Simulation summary

* yttrium indium nitride Y3InN2 (P63/mmc): HSE06 (remark: without scattering by electrons; metallic, and in good metals electrons carry most of the heat; the lattice part leaves out scattering by electrons, so may be too high) carrier thermal conductivity LσT at 300 K calculated with PBEsol 27.00 W/m-K, lattice thermal conductivity along the a axis at 300 K from the Boltzmann transport equation with HSE06 7.63 W/m-K, HSE06 phonon thermal conductivity in the b direction at 300 K from Boltzmann transport theory 7.63 W/m-K, BTE-predicted c-direction phonon thermal conductivity κph at 300 K in HSE06 3.89 W/m-K, average lattice thermal conductivity without isotope scattering at 300 K from the Boltzmann transport equation using HSE06 6.39 W/m-K, maximum directional lattice thermal conductivity κ_lat at T = 300 K (BTE with HSE06 force constants) 7.63 W/m-K
* Ba2 C1 Cl2 N2 (C2/m): HSE06 total magnetic moment per atom 0.00 μ_B/atom
* silver tantalum oxide Ag3Ta7O19 (P63/m): r²SCAN with spin-orbit coupling Rashba contribution to the spin texture at the conduction band edge (r2SCAN) 0.00 %, valley splitting at the valence band maximum (r2SCAN) 0.000 meV
* scandium telluride ScTe5 (Cmcm): HSE06 total magnetic moment per atom 0.00 μ_B/atom
* K3AuO (Pm-3m): r2SCAN theoretical band-gap energy 0.71 eV
* CaY2Ge4O12 (P4/nbm), element: O: BSE on r²SCAN Bethe-Salpeter exciton binding energy Eb of the first O 1s absorption peak 1.3 eV, X-ray linear dichroism (XLD) at the oxygen K edge 0.85 Mb
* Ca3Ge2As4 (P21/c): HSE06 min[E_CB2(k) − E_CB1(k)] for k near the CBM (HSE06, up to 5 eV) 0.00 eV
* As1 P1 Si1 Zn1 (Cc): HSE06 theoretical Eg (direct) 1.79 eV
* SrMgBi2 intermetallic (I4/mmm), (102) slab: r2SCAN surface energy γ 0.54 J m-2
* gadolinium vanadium oxide GdV2O4 (Pnma): HSE06 theoretical Eg (direct) 0.80 eV
* S3 Sb1 Sc4 (R-3m): r²SCAN+rVV10 formation enthalpy -1.86 eV per atom
* titanium vanadium nitride TiVN2 (R-3m), gap: HSE06: PBEsol, with independent particles thickness for OD 3 at 193 nm 48 nm, film refractive index at 193 nm 2.29, extinction coefficient k of the film at 193 nm 2.16
* MgZr3Co8 intermetallic (R3m): r2SCAN ratio of the two largest principal plasma energies (smaller/larger) 1, planar-surface αs 38 %, visible light transmittance of a film 200 nm thick 0.00 %, LSPR quality factor −ε′/ε″ (λ = 555 nm) 0.04, R at 555 nm 57 %, absolute reflectance anisotropy between polarizations at 555 nm 0 points
* ScAu4In intermetallic (C2/m): r2SCAN total magnetic moment per atom 0.00 μ_B/atom
* copper magnesium indium selenide CuMg2InSe4 (I-42m): r²SCAN+rVV10 shear modulus 19 GPa, Young's modulus of elasticity 51 GPa
* FeSi-type RuSi (P213): r2SCAN r2SCAN Boltzmann-transport lattice thermal conductivity κl along the best-conducting direction at 300 K 15.94 W/m-K, lattice thermal conductivity enhancement on isotopic purification at 300 K (r2SCAN) 4.2 %
* hercynite (iron aluminate): r2SCAN formation enthalpy -2.74 eV per atom; vs experiment: formation enthalpy = -470 kcal/mol, or -2.91 eV/atom (298 K)
* strontium indium selenide SrIn2Se4 (Fddd): HSEsol average volume per atom 28.6 Å³/atom
* CaSc2O4 (Pnma): r²SCAN with the gap of HSE06, with independent particles extinction coefficient k of the film at 193 nm 0.22, film refractive index at 193 nm 2.81
* beta-magnesium orthosilicate: HSE06 theoretical Eg (direct) 6.64 eV; vs experiment: Mg2SiO4 (forsterite, olivine, Pnma): band gap = 8.8 eV (approximate)
* As3 O1 Sr3 Ta1 (Pnma), temperature: 300, mass of: Sr, mass: 137.3: Boltzmann equation in r²SCAN+rVV10, with Sr's mass set to 137.3 wave-like tunneling fraction of the lattice thermal conductivity at 300 K from the Boltzmann transport equation in r2SCAN with the mass of one element altered 4.49 %, four-phonon contribution to the total scattering rate of heat-carrying phonons at 300 K with one element's mass modified (BTE, r2SCAN) 5.1 %, mean free path Λ50 at which the normalized cumulative κ_lat reaches 0.5 (r²SCAN BTE, one element's mass modified, T = 300 K) 34.1 nm, BTE-calculated LTC along the a axis at 300 K using r2SCAN with one element assigned a different mass 3.67 W/m-K, κL along b at 300 K (r2SCAN, phonon BTE, modified mass for one element) 3.40 W/m-K, c-axis lattice thermal conductivity at 300 K from the Boltzmann transport equation in r2SCAN with the atomic mass of one element altered 2.09 W/m-K
* CaTl2Bi intermetallic (P4/mmm): r²SCAN+rVV10, with independent particles extinction coefficient k of the film at 248 nm 2.16, film refractive index at 248 nm 1.30
* beta-Nb2N (P-31m): r²SCAN+rVV10 formation enthalpy -1.10 eV per atom; vs experiment: formation enthalpy = -255.6 kJ/mol (298.15 K, combustion bomb calorimetry)
* As1 In1 S3 (Cmc21): HSEsol total magnetic moment per atom 0.00 μ_B/atom
* calcium bismuth oxide Ca3BiO (Pm-3m): r²SCAN+rVV10 (remark: the magnetic order is undecided) total magnetic moment per atom 0.04 μ_B/atom
* indium aluminum nitride In2AlN3 (Cmc21): r²SCANh theoretical Eg (direct) 2.02 eV, theoretical band gap including spin-orbit coupling 2.02 eV, mass per unit volume 6.13 g/cm3, E_hull (compound itself excluded from the hull) 11 meV atom⁻¹
* niobium rhenium silicide NbReSi (P-62m): r²SCAN, from the Fermi surface ⟨ωp⟩ 2.80 eV
* potassium dysprosium selenide KDySe4 (P4/nbm), (110) slab: r²SCAN+rVV10 surface energy γ 0.52 J m-2
* zirconium diiodide (ZrI2) (R3m): r²SCAN+rVV10 lattice thermal conductivity κa at 300 K from r2SCAN BTE calculations 13.14 W/m-K, lattice thermal conductivity along the b axis at 300 K (BTE, r2SCAN) 13.14 W/m-K, phonon thermal conductivity along the c axis at 300 K from r2SCAN Boltzmann transport calculations 1.22 W/m-K, thermal-conductivity-weighted median phonon mean free path at 300 K from r2SCAN BTE calculations 70.8 nm, Tr(κL)/3 of the isotopically pure material at 300 K (BTE, r2SCAN functional) 9.23 W/m-K, r2SCAN BTE 4ph share of heat-carrying phonon scattering at T = 300 K 4.8 %
* zinc aluminate spinel (Fd-3m): Boltzmann equation in r²SCAN off-diagonal fraction κOD/κL at 300 K (BTE, r2SCAN) 3.00 %, lattice thermal conductivity anisotropy ratio κ_max/κ_min at 300 K (BTE, r2SCAN) 1.00, 300 K lattice thermal conductivity (LTC) in the lowest-κ direction from r2SCAN Boltzmann transport calculations 29.16 W/m-K, mean phonon Γ/ω at 300 K (r2SCAN BTE) 0.80 %, BTE-calculated mean phonon thermal conductivity κph at 300 K using the r²SCAN functional 29.16 W/m-K, mean phonon thermal conductivity κph at 300 K and 20 nm grain size calculated with the r2SCAN functional 8.6 W/m-K; vs experiment: thermal conductivity = 27.3 W/(m K) (ceramic, 97.0% dense, xenon flash)
* Cd3 Se4 Te1 Zn2 (C2): r²SCAN+rVV10 shear modulus 19 GPa, Young's modulus of elasticity 51 GPa
* nickel technetium oxide Ni34Tc3O40 (I4/mmm): Boltzmann equation in r²SCAN+U average phonon linewidth-to-frequency ratio at 300 K from the Boltzmann transport equation with r2SCAN+U 1.65 %